DFT results

Task: estimate the DFT-PBEsol result for the Hf-Pd compound Hf2Pd in I4/mmm.
Answer: volume 18.8 Å³/atom
In experiments on it, the volume is 19.48 Å³/atom (diffraction).

Task: estimate the DFT-PBEsol result for MnGaSe2Br in P2/m (remark: not the ground state).
Answer: mean distance from the Mn site to its 6 nearest neighbours 2.665 Å

Task: estimate the PET-OMAD-S (machine-learned potential) result for SiGe in P3m1 (remark: without LO-TO splitting).
Answer: top optical phonon 473 cm-1
Experiment gives Si0.5Ge0.5 (diamond-type random alloy, Fd-3m) a highest zone-centre phonon of 490 cm⁻¹ (film, 300 K, Raman scattering).

Q: What does vdW-DF-cx give for 3C-SiC in F-43m (under uniaxial strain of +2% in the [110] direction)?
A: The hole mass (harmonic mean over directions) is 0.503 m_e, the energy relative to the unstrained cell is 5.759 meV/atom and the uniaxial stress, positive in tension is 8.578 GPa.
In the lab, unstrained SiC (3C, F-43m) shows a hole mass of 0.45 m_e.